Computed values

crystal, space group, system, theory, remark, result, experimental value
FeB-type LaSi, -, at 4 GPa, DFT (PBEsol), -, average volume per atom 24 Å³ per atom, LaSi (Pnma) at ambient pressure: volume = 25.16 Å³/atom (diffraction)
trigonal TiSiC2, "P3m1, trigonal", at 3 GPa, PET-MAD-S 1.6 (machine-learned potential), -, average volume per atom 11 Å³ per atom, -
orthorhombic Cr3GaB4, "Pmmm, orthorhombic", +2.4% biaxial strain in the (001) plane, SevenNet-l3i5 (machine-learned potential), -, total energy per atom referenced to zero strain 10.69 meV per atom; mean in-plane stress σ∥ (positive = tensile) 7.967 GPa, -
CdHg3STe3, Pmm2, -, DFT-LDA, -, softest optical mode frequency at q = 0 (negative if unstable) 20.25 cm⁻¹, -
NiZnInAs, P3m1, -, SevenNet-0 (machine-learned potential), without LO-TO splitting, maximum zone-center phonon frequency (no LO-TO splitting) 257 cm⁻¹, -
orthorhombic FeCoNi, "Pmm2, orthorhombic", -, DFT (PBEsol), -, average volume per atom 11 Å³ per atom, -
rhombohedral AgCuCoSn, "R3m, rhombohedral", -, PET-OMat-S (machine-learned potential), -, average volume per atom 16 Å³ per atom, -
B2 LiHg, -, -, r2SCAN meta-GGA, -, average DOS within approximately ±0.2 eV of the Fermi level 0.293 states/eV per atom; average band velocity magnitude at EF 12.22 10⁵ m/s, -
CaF2-type PtAl2, -, -, r2SCAN meta-GGA, -, average volume per atom 17 Å³ per atom, volume = 17.20 Å³/atom (diffraction)
orthorhombic LiCa2Co3O6, "Fmmm, orthorhombic", -, PBE+U, -, average volume per atom 12 Å³ per atom, -
rhombohedral HfNb3N4, "R-3m, rhombohedral", -, PET-MAD-S 1.6 (machine-learned potential), -, softest optical mode frequency at q = 0 (negative if unstable) -114.0 cm⁻¹, -
CaCN2, R-3m, +1.5% shear strain between [0001] and [1-100], HSE06@PBE, -, calculated minimum direct band gap 5.524 eV, -
tetragonal ZrNbN2, "P4/mmm, tetragonal", -, optB86b-vdW, -, average DOS within approximately ±0.4 eV of the Fermi level 0.430 states/eV per atom, -
SnS, F-43m, -, DFT (PBEsol), -, total energy with respect to the Pnma structure 370.5 meV per atom, -
HfO2, P42/nmc, -, DFT-LDA, doubtful: it includes the strain energy of another functional's geometry, total energy relative to the CaF₂-type structure -17.73 meV per atom, -
trigonal ScInN2, "P-3m1, trigonal", -, DFT (PBE), -, calculated minimum direct band gap 1.170 eV, -
tetragonal ZrO2, "P4_2/nmc, tetragonal", +0.5% uniaxial strain along [001], DFT (PBEsol), -, average volume per atom 11 Å³ per atom, unstrained ZrO2 (P42/nmc): volume = 11.13 Å³/atom (diffraction)
hexagonal TiCu, "P-6m2, hexagonal", "-2.4% biaxial strain in the (0001) plane, other dimensions held", DFT (PBEsol), doubtful, total energy per atom referenced to zero strain 15.94 meV per atom, -
monoclinic MnZnSi2O6, "C2/c, monoclinic", -, r2SCAN meta-GGA, -, maximum spin magnetic moment on a single atom 4.580 μB, -
InAlCO, P63mc, -, DFT (PBEsol), -, "single-crystal elastic constant C33 354.5 GPa; single-crystal elastic constant C44 66.12 GPa; VRH Poisson's ratio 0.272; longitudinal sound velocity vl (polycrystalline) 7.033 km s⁻¹; speed of sound (shear waves, polycrystal) 3.937 km s⁻¹; Debye temperature ΘD from the average sound velocity 565.2 K", -
HgZnS2, Cm, +3% uniaxial strain along [010], DFT (PBEsol), -, mh* (harmonic average over directions) 0.213 m_0; total energy per atom referenced to zero strain 3.627 meV per atom; uniaxial stress (tension positive) 1.767 GPa, -
monoclinic LuGa2AlO6, "Cm, monoclinic", -, HSE06@PBE, -, calculated energy gap 4.4 eV, -
trigonal In2GaAlN4, "P3m1, trigonal", -, DFT (PBE), -, heat of formation -0.3 eV per atom, -
cubic K2SiF6, "Fm-3m, cubic", -, DFT-LDA, -, calculated minimum direct band gap 7.912 eV, "optical gap = 9.6 eV (powder, 7.3 K, exciton peak in synchrotron VUV luminescence excitation spectrum)"
SnGeSi2O8, P2/m, -1.2% biaxial strain in the (001) plane, DFT (PBE), -, total energy per atom referenced to zero strain 3.485 meV per atom; mean in-plane stress σ∥ (positive = tensile) -4.689 GPa, -
hexagonal WZrSe4, "P-6m2, hexagonal", -, GFN1-xTB (tight binding), -, bulk modulus B0 50 GPa, -
TiWCN, R3m, -, r2SCAN+rVV10, doubtful: it includes the strain energy of another functional's geometry, heat of formation -0.8 eV per atom, -
Ni, -, -, DFT (PBEsol), -, unit cell dimension a 3.463 Å; density 9.389 g/cm³; mean NN distance 2.449 Å; d_min(Ni–first shell) 2.449 Å; largest Ni–ligand distance in the first coordination shell 2.449 Å, "a = 3.52 Å (fcc, 298 K), density = 8.9 g/cm³ (fibre)"
cubic NbN, -, -, LAK, -, average band velocity magnitude at EF 8.640 10⁵ m/s, -
Nb3AsP2, Imm2, +2% uniaxial strain along [100], DFT (PBE), -, largest Nb–ligand distance in the first coordination shell 2.627 Å; average Poisson strain -0.635 %, -
tetragonal NaMn2InTe4, "I-42m, tetragonal", -, rSCAN, -, magnetization M 0.0 Bohr magnetons per atom, -
tetragonal NbCo2Ni, "P4/mmm, tetragonal", -, DFT (PBE), -, heat of formation 0.1 eV per atom, -